Calculations on VF2 in I4_1/amd, tetragonal with r2SCAN+U yield an atomic volume of 13 Å3/atom. When VF2 (P42/mnm) is measured, the volume is 12.44 Å³/atom (diffraction).
With HSE06, we obtain for Na2SnSe3 in Cc, monoclinic a theoretical energy gap of 2.1 eV.
Calculations on Mn5FeIr3Pt in I4_1md, tetragonal with r²SCAN yield a formation energy per atom of -0.4 eV atom⁻¹.
With r2SCAN+U+rVV10, we obtain for Ca2Fe5O10 in C2/m, monoclinic (remark: the magnetic order is undecided) a net magnetization of 0.0 Bohr magnetons per atom.
Calculations on LiHfGe in P-62m with the learned potential PET-MAD, at its own relaxed structure and not DFT's yield a MLIP equilibrium volume V0 of 16.72 Å3/atom, a ΔEf (MLIP-only relaxation) of -0.490 eV atom⁻¹ and a ΔE_hull from MLFF-only structural relaxation of 100 meV/atom.
Calculations on FePCl8 in Pbcm, orthorhombic with r2SCAN+U+rVV10 yield an atomic volume of 28 Å3/atom.
Calculations on Si4H11Cl3 in P1, triclinic with r2SCAN+D4 yield a density of 1.29 g/cm³.
With r2SCAN+rVV10, we obtain for Cs2CuScBr6 in Fm-3m, cubic an atomic volume of 30 Å3/atom.
Calculations on RbIrCl6 in R-3m, rhombohedral with r2SCAN+rVV10 yield an atomic volume of 26 Å3/atom.
Calculations on HfNi4Pt in F-43m, cubic with r²SCAN yield a formation energy per atom of -0.5 eV atom⁻¹.
Calculations on NaLiBa2P2 in Ibam, orthorhombic with HSEsol yield a theoretical minimum direct band gap of 0.96 eV, a density of 3.94 g/cm³ and a decomposition energy (negative if stable) of 31 meV/atom.
Calculations on Li3(TeO3)(OH) in P-3m1, trigonal with r2SCAN+rVV10 yield a density of 2.77 g/cm³, a decomposition energy (negative if stable) of 27 meV/atom and a cohesive energy Ec of 4.08 eV atom⁻¹.